Task: estimate the DFT-PBEsol result for yttrium(III) oxide (space group Pbcn) (at 10 GPa) (remark: without LO-TO splitting).
Answer: highest-frequency Γ mode without LO–TO splitting 608 1/cm
Measurements on Y2O3 (Ia-3) at ambient pressure find a highest zone-centre phonon of 592 cm⁻¹ (powder, Raman).

Q: What does PET-OMAD-S (machine-learned potential) give for La4Ga2Pb3Ge3 (space group C2)?
A: The volume is 27 Å³/atom.